Computed values

According to MACE-MPA-0 (machine-learned potential), TiSi2TaC4 in P3m1, no. 156 ([0001] axis strained uniaxially by -1.5%) has a volume of 12 Å³/atom.

At the DFT (PBEsol) level, SnGeSe2 in P4/mmm shows a volume of 24 Å³/atom.

At the SevenNet-0 (machine-learned potential) level, Pb4SSeTe2 in R3m, no. 160 shows a volume of 32 Å³/atom.

At the SCAN level, a 2D sheet of WTe2 (uniaxially strained by -1.5% along a shortest lattice vector) shows a calculated smallest direct gap of 1.280 eV.

According to HSE03, WSnS4 in P-6m2, no. 187 has a calculated band gap of 0.4 eV.

According to DFT (PBEsol), Mg3CdZn4O8 in Pm, no. 6 ([001] axis strained uniaxially by -1%) has a hole mass (harmonic mean over directions) of 0.667 m_e, an energy relative to the unstrained cell of 0.591 meV/atom and a uniaxial stress, positive in tension of -1.449 GPa.

At the DFT (PBEsol) level, MoAg in Cmmm, no. 65 ([100] axis strained uniaxially by -1.2%) shows a lattice constant a of 3.369 Å, a lattice constant b of 4.040 Å, a lattice constant c of 4.629 Å, a density of 10.74 g/cm³, a mean distance to the nearest neighbour of 2.630 Å and a shortest distance from Ag to its first shell of neighbours of 2.630 Å.

According to DFT (PBE), PdNi in P-6m2, no. 187 (ferromagnetic) has a net magnetic moment of 0.6 μB/atom.

According to DFT (PBEsol), AlGa3O6 in Cm (-0.75% biaxial strain in the (001) plane) has an energy relative to the unstrained cell of 1.330 meV/atom and a mean in-plane stress, positive in tension of -2.463 GPa.

According to DFT (PBE), AlB2-type YB2 in P6/mmm, no. 191 has a volume of 12 Å³/atom. In experiments on it, the volume is 12.12 Å³/atom (diffraction).

At the PET-OMat-S (machine-learned potential) level, Hf3Zr2C4N in Cm (-2% biaxial strain in the (100) plane) shows a volume of 12 Å³/atom.

According to PBE+D3(BJ), Sb3AsSe3 in R3m (-1.2% uniaxial strain along [1-100]) (remark: doubtful) has a hole mass (harmonic mean over directions) of 0.715 m_e.

At the r2SCAN meta-GGA level, Ge2Si3 in Imm2 shows a lattice constant a of 3.905 Å, a lattice constant b of 3.908 Å, a lattice constant c of 27.61 Å, a density of 3.618 g/cm³ and a mean distance to the nearest neighbour of 2.384 Å.

At the PET-MAD-S 1.6 (machine-learned potential) level, WMo in Imma, no. 74 (initial structure: C2/m) shows a volume of 16 Å³/atom.

At the GFN1-xTB (tight binding) level, Ge5Si9 in R3m, no. 160 shows a volume of 23 Å³/atom.

At the SevenNet-l3i5+D3(BJ) (machine-learned potential) level, KH2PO3Se in Cm, no. 8 shows a lowest optical phonon at the zone centre (negative if imaginary) of 77.31 cm⁻¹.

At the PBEsol+D3(BJ) level, a sheet of CuInSe2 shows a calculated band gap of 1.3 eV.

According to DFT (PBEsol), HfZr2O6 in C2, no. 5 ([100] axis strained uniaxially by +2.4%) has a lattice constant a of 10.92 Å, a lattice constant b of 6.148 Å, a lattice constant c of 6.695 Å, a density of 3.375 g/cm³, a mean distance to the nearest neighbour of 1.947 Å and a shortest distance from O to its first shell of neighbours of 1.940 Å.

According to DFT (PBE), Ga2AsSb in P3m1, no. 156 (+1% isotropic strain within the (0001) plane) has a lattice constant a of 4.266 Å, a lattice constant c of 6.938 Å, a density of 5.105 g/cm³, a mean distance to the nearest neighbour of 2.559 Å, a shortest distance from Ga to its first shell of neighbours of 2.504 Å and a longest distance from Ga to its first shell of neighbours of 2.699 Å.

At the DFT-LDA level, Mn6PbGe in P-6m2 shows a density of states within about 0.2 eV of the Fermi level of 1.285 states/eV per atom, a spin polarisation near the Fermi level of 49.90 % and a largest spin moment on one atom of 1.504 μB.

At the DFT (PBEsol) level, Sc2GaAlO6 in R3 shows a mean electron effective mass of 0.61 m_e.

At the DFT (PBEsol) level, Cs2CdPbBr6 in P4/mmm, no. 123 shows a volume of 37 Å³/atom.

According to RPBE, cubic perovskite CaSnO3 in Pm-3m, no. 221 has a calculated smallest direct gap of 1.649 eV.

According to DFT (PBE), Ti3NbO8 in Immm (remark: doubtful: it includes the strain energy of another functional's geometry) has a formation energy of -2.9 eV/atom.

At the DFT (PBE) level, CaFeSi in P63/mmc, no. 194 shows a largest spin moment on one atom of 1.270 μB.

At the DFT (PBEsol) level, Pb4Sn2Se4TeS in Amm2, no. 38 shows a formation energy of -0.5 eV/atom.

According to DFT (PBE), a 2D sheet of Sb2Se2Te (+2.25% in-plane uniaxial strain perpendicular to the shortest lattice vector) has an ionization energy of 5.5 eV.

According to MACE-MPA-0 (machine-learned potential), SnPb3Se4 in Pm-3m (remark: without LO-TO splitting) has a highest zone-center phonon frequency of 85 cm-1.

According to revPBE, baddeleyite-type TiO2 in P21/c has a calculated band gap of 2.3 eV. In experiments on TiO2 (phase not stated), the band gap is 3.0 eV (bulk).

According to DFT (PBEsol), a 2D sheet of As4Se4BrClI2 (+2.25% uniaxial strain along the shortest lattice vector, other dimensions fixed) (remark: doubtful: the k-points may have missed a band edge, or a crossing of bands) has an electron affinity of 4.2 eV.

According to DFT (PBEsol), Cd2ZnTe3 in Cmc21, no. 36 (+2% (010) biaxial strain, out-of-plane dimension fixed) has a hole mass (harmonic mean over directions) of 0.157 m_e and a mean in-plane stress, positive in tension of 1.830 GPa.

At the EAM (force field) level, PdNi2 in P-3m1, no. 164 shows an elastic constant C44 of 47.08 GPa, a Poisson's ratio (Hill average) of 0.336, a longitudinal speed of sound in a polycrystal of 4.662 km/s, a transverse speed of sound in a polycrystal of 2.319 km/s and an elastic Debye temperature of 334.0 K.